DFT results

* ScGaN2 in P3m1, (11-20) surface, 8.4 Å film: DFT-LDA conduction band minimum below the vacuum level 2.6 eV
* TiSiC₂ in P6₃mc, (101̄0) slab, 13.8-Å-thick slab: AM05 (remark: doubtful: it includes the strain energy of another functional's geometry) surface formation energy 1.8 J/m²
* ordered AlP₀.₄As₀.₆ in I4̄m2, (100) slab, 4.0-Å-thick slab: PET-OMat-S (machine-learned potential) surface formation energy 0.6 J/m²
* ordered GaP₀.₂₅As₀.₇₅ in Amm2, neutral gallium vacancy (next to 4 As), 32-atom host supercell, chemical potentials taken from the elemental phases: PBE+D3 (remark: doubtful: it includes the strain energy of another functional's geometry) ΔEf 2.7 eV
* Al₄TeSeS₂, 2D form: MS2 (remark: doubtful: it includes the strain energy of another functional's geometry) formation energy from the elements -0.8 eV per atom
* ruthenium metal, (101̄0) slab, 4.6-Å-thick slab: optB88-vdW surface formation energy 3.1 J/m²
* Ga₂AlAs₂Sb in Imm2, (010) slab, 8.3-Å-thick slab: PBEsol+D3(BJ) ionization potential (IP) 4.8 eV
* WMoSe4, Sb substituting for Se (next to 2 Mo and 1 W) in a sheet, 1 in 24: GGA-PBEsol cell length a 3.270 Å, cell parameter along the b axis 5.666 Å, out-of-plane distance between the outermost atoms 3.693 Å, average distance from the dopant site to its 3 nearest neighbors 2.759 Å, ΔA_atom/A_atom 0.029 %
* alpha-cristobalite SiO2 in P41212, (100) surface, 7.6 Å film: optB86b-vdW ionization potential (IP) 8.2 eV; vs expt.: SiO2 (amorphous): ionisation energy 9.4 eV
* KLaC₄ in C2, neutral lanthanum vacancy, 24 atoms/cell: r²SCAN net μ_spin per cell 0.999 μB, maximum local spin moment 0.094 μB
* ordered AlAs₀.₅Sb₀.₅ in P3m1: GGA-PBE cell length a 4.219 Å, c-axis length 6.955 Å
* CaFeCoAs₂ in I4̄m2, (100) slab, 3.9-Å-thick slab: GGA-PBE (remark: doubtful) work function 4.5 eV
* Ga₂AlNP₂ in P3m1, (112̄0) slab, 5.5-Å-thick slab: GGA-PBEsol ionization potential (IP) 5.3 eV
* Sc2AlGa3N6 in C2/m: DFT-LDA mass density 5.910 g/cm³, mean nearest-neighbour (NN) spacing 2.074 Å, cell length a 5.228 Å, cell parameter along the b axis 9.092 Å, c-axis length 5.142 Å, angle between the a and c axes of the conventional cell 109.5 deg
* PtCuSn₂, film, in (101̄0) orientation,, around 11 angstroms thick, outermost tin swapped out for silicon: GGA-PBE DOS near EF (about ±0.2 eV) 0.447 states/eV per atom
* Nb₂CN in R3̄m, antimony-for-niobium substitution, site fraction 1/14: DFT-LDA DOS near EF (about ±0.4 eV) 0.341 states/eV per atom
* MgCd₂O₃ in P3̄m1, (101̄0) slab, 5.6-Å-thick slab: PBE0@PBE ionization potential (IP) 7.1 eV
* HfSnO₄ in Cmmm, (100) slab, 13.5-Å-thick slab: MS2 ionization potential (IP) 7.6 eV
* Ca₃AsPO₈ in R3m: GGA-PBEsol volume per atom 12 Å³ per atom
* α-cristobalite germanium oxide in P4₁2₁2: SevenNet-l3i5+D3(BJ) (machine-learned potential) volume per atom 15 Å³ per atom; vs expt.: GeO2 (P42/mnm): volume 9.21 Å³/atom (diffraction)
* PbBi, film, in (110) orientation,, t_film ≈ 12 Å, surface ∥ parent {100}_cubic, outermost Pb → Ga: GGA-PBEsol mean nearest-neighbour (NN) spacing 3.270 Å, out-of-plane distance between the outermost atoms 9.186 Å, distance from a substituted site to the nearest host atom in the film 3.230 Å
* Ga2AlAs3 in Imm2, (010) surface, 12.2 Å film: MACE-MPA-0 (machine-learned potential) surface formation energy 0.6 J/m²
* PbSnO₂ in P4/nmm, 2D form, number of layers: 1: PBE+D3(BJ) (remark: doubtful) conduction band minimum below the vacuum level 3.1 eV
* ordered Al₀.₂₅Ga₀.₇₅As in P4̄m2: DFT-LDA volume per atom 22 Å³ per atom